Computed values

Ru5Mo3 (Pmm2) / BLYP / density of states within about 0.2 eV of the Fermi level 1.042 states/eV per atom
CoFe2Ni (P-6m2) / revTPSS / net magnetic moment 1.9 μB/atom
Hf2CaSr2O7 (I4mm) / PBE / lattice constant a 4.121 Å / lattice constant c 20.68 Å / density 6.469 g/cm³ / mean distance to the nearest neighbour 2.172 Å / shortest distance from Sr to its first shell of neighbours 2.334 Å / longest distance from Sr to its first shell of neighbours 2.927 Å
YLiF2I2 (R3m) / SevenNet-l3i5+D3(BJ) (machine-learned potential) (remark: without LO-TO splitting) / highest zone-center phonon frequency 523 cm-1
Cd2MgSeTe2 (P3m1) / HSE06 / calculated smallest direct gap 1.328 eV
TaInBa2O6 (P4/mmm) / PBE / hole mass (harmonic mean over directions) 0.650 m_e
1T-TiTe2, on the lattice of ZrTe2 / PBE+D3(BJ) / resistivity times mean free path, ρλ (in the basal plane) 24.28 10⁻¹⁶ Ω m² / resistivity times mean free path, ρλ (along c) 49.29 10⁻¹⁶ Ω m²
Sr2ZrNbO6 (P4/mmm) / PBE / lowest optical phonon at the zone centre (negative if imaginary) 28.18 cm⁻¹
Li2Nb4O11 (C2/m) / PBE+D3(BJ) / shortest distance from Nb to its first shell of neighbours 1.739 Å / longest distance from Nb to its first shell of neighbours 2.115 Å
Cu3Rh (Cmme) / WC / density of states within about 0.2 eV of the Fermi level 0.710 states/eV per atom
ordered Hf0.5Zr0.5O2 (Pc), -0.5% biaxial strain in the (001) plane / PBEsol / calculated smallest direct gap 4.201 eV
ordered Ga0.5Al0.5N (P3m1) / BLYP / mean electronic relative permittivity 4.994 / long-wavelength refractive index (mean over directions) 2.235 / birefringence (extraordinary less ordinary index) 0.032; vs experimental value: Ga0.5Al0.5N (alloy, P63mc): electronic permittivity 4.4 (film, in the basal plane, infrared ellipsometry)
ordered NiSe0.5S0.5 (P-6m2) / r2SCAN / formation energy -0.3 eV/atom
WTiLi2O6 (R3) / MACE-MPA-0 (machine-learned potential) / lowest optical phonon at the zone centre (negative if imaginary) 141.9 cm⁻¹
GeSb2Te4, 2D slab, +4% uniaxial strain along a shortest lattice vector / LDA (remark: doubtful: the gap is so narrow that the bands may be crossed or inverted) / calculated smallest direct gap 0.302 eV
NbInO4 (P-4m2), at 4 GPa / PBEsol / volume 11 Å³/atom; vs experimental value: NbInO4 (P2/c) at ambient pressure: volume 11.96 Å³/atom (diffraction)
ordered PbS0.2Te0.8 (I4/mmm), at 1 GPa / PBE / change in volume -2.367 %
V2HgCdO7 (C2) / PBEsol / mean electron effective mass 1.29 m_e
LaKTe2 (R-3m) / PBE / lattice constant a 4.722 Å / lattice constant c 24.67 Å / density 4.531 g/cm³ / mean distance to the nearest neighbour 3.337 Å; vs experimental value: a = 4.66, c = 24.41 Å
ZrTa4C5 (R-3m), at 15 GPa / LDA (VWN) / density of states within about 0.2 eV of the Fermi level 0.269 states/eV per atom
ZnSiN2 (P3m1) / PET-OMAD-S+D3(BJ) (machine-learned potential) / formation energy -0.7 eV/atom
Al2PbS4 (Cccm), +1% biaxial strain in the (001) plane / LDA / mean electron effective mass 0.51 m_e
ordered In0.5Al0.5Sb (R3m) / PBE / density 4.815 g/cm³ / mean distance to the nearest neighbour 2.740 Å / lattice constant a 4.544 Å / lattice constant c 22.29 Å / mean distance from the Al site to its 4 nearest neighbours 2.736 Å
V3Nb2HfN6 (P3m1), +1% uniaxial strain along [11-20] / PBE / lattice constant a 2.921 Å / lattice constant c 16.01 Å / density 8.386 g/cm³ / mean distance to the nearest neighbour 2.132 Å / shortest distance from Hf to its first shell of neighbours 2.216 Å / longest distance from Hf to its first shell of neighbours 2.239 Å
ordered In0.4Ga0.6P0.2As0.8 (R3m), at 6 GPa / PBE+D3 / volume 23 Å³/atom
ReMoSSe3 (P3m1), at 2 GPa / LDA / density of states within about 0.2 eV of the Fermi level 0.518 states/eV per atom
HfSSe, 2D slab / PBE+SOC / ionization energy 5.6 eV
PbCdO2 (P4mm) / r2SCAN+rVV10 (remark: doubtful) / hole mass (harmonic mean over directions) 0.692 m_e
rock-salt CdTe (Fm-3m) / r2SCAN / density of states within about 0.2 eV of the Fermi level 0.334 states/eV per atom / mean Fermi velocity 5.200 10⁵ m/s
ordered In0.75Ga0.25Te0.375Se0.625 (Pm), +1% biaxial strain in the (001) plane / r2SCAN+D3(BJ) / lattice constant a 7.123 Å / lattice constant b 4.101 Å / lattice constant c 17.05 Å / density 5.356 g/cm³ / mean distance to the nearest neighbour 2.642 Å / shortest distance from Ga to its first shell of neighbours 2.512 Å
cubic ZrPbO3 (Pm-3m), started as Pm-3m / r2SCAN / calculated band gap 2.8 eV
InNaGeS4 (P6_3) / PBE0 / calculated band gap 2.8 eV